DFT results

CoNiAsP (P3̄m1, trigonal), 2 + 2 superlattice / DFT-PBE / N(E) within ~0.4 eV of EF 0.602 states/eV per atom
MnS₂, sheet / DFT (LDA) (remark: not the ground state) / N(E) within ~0.2 eV of EF 0.464 states/eV per atom / DOS spin polarization near EF -28.07 % / maximum atom-resolved spin moment 2.627 μ_B
Cd₂Hg₂Zn₂Se₃S₃ (Pc, monoclinic), 2 + 2 superlattice / DFT-PBEsol / ρ 6.103 g cm⁻³ / mean NN distance 2.465 Å / length of lattice vector a 10.16 Å / cell parameter along the b axis 8.221 Å / length of lattice vector c 7.104 Å / cell angle beta (conventional cell) 90.03 deg
MoVTe₂Se₂ (P3m1, trigonal) / DFT (LDA) (remark: doubtful: it includes the strain energy of another functional's geometry) / E_f -0.46 eV atom⁻¹
Al₂AsP (P3m1, trigonal), 1 + 1 superlattice / DFT-PBE / volume per atom 22.1 Å3/atom
Ge₂Sb₂S₅, sheet / rev-vdW-DF2 / E_vac − E_CBM 5.07 eV
Nb₄AlGaC₂ (P6̄m2, hexagonal), 1 + 1 superlattice / PET-OMat-S (machine-learned potential) / Voigt–Reuss–Hill shear modulus 97.13 GPa / Young's modulus (Voigt–Reuss–Hill average) 244.0 GPa / highest Γ-point phonon frequency of the simulation cell 629.2 cm^-1
VSnSe₂S₂ (P3̄m1, trigonal), 4 + 4 superlattice / PBE+D3(BJ) / N(E) within ~0.4 eV of EF 0.479 states/eV per atom / DOS spin polarization near EF 68.52 % / maximum atom-resolved spin moment 1.210 μ_B
B1 CaTe / DFT-PBEsol / conduction-band effective mass 0.34 mₑ
TaCrP₂ (Imm2, orthorhombic) / DFT-PBEsol / N(E) within ~0.4 eV of EF 0.591 states/eV per atom
HfTiSiGe (Pm, monoclinic) / DFT-PBE / volume per atom 16.7 Å3/atom
chalcopyrite ZnGeP₂ (I4̄2d, tetragonal) / SevenNet-l3i5 (machine-learned potential) / volume per atom 20.5 Å3/atom [observed: volume 20.05 Å³/atom (diffraction)]
Zn₂Cd₂S₂TeSe (Fmm2, orthorhombic), 1 + 1 superlattice / PET-OMAD-S (machine-learned potential) / volume per atom 24.7 Å3/atom
Zn4Se2TeS (Pm), 1 + 1 superlattice / DFT-PBEsol / ρ 5.272 g cm⁻³ / mean NN distance 2.402 Å / length of lattice vector a 6.577 Å / cell parameter along the b axis 4.004 Å / length of lattice vector c 6.926 Å / cell angle beta (conventional cell) 90.01 deg
ThAg₂ (P6/mmm, hexagonal) / PET-OMat-S (machine-learned potential) / elastic stiffness constant C44 26.53 GPa / Poisson's ratio (Hill) 0.337 / longitudinal sound velocity vl (polycrystalline) 3.372 km s⁻¹ / transverse wave speed cT in a polycrystalline solid 1.674 km s⁻¹ / Debye temperature from elastic constants 196.0 K
Si₃Ge₃Sn₂ (Pc, monoclinic), 2 + 2 superlattice / MACE-MPA-0 (machine-learned potential) / E_f 0.08 eV atom⁻¹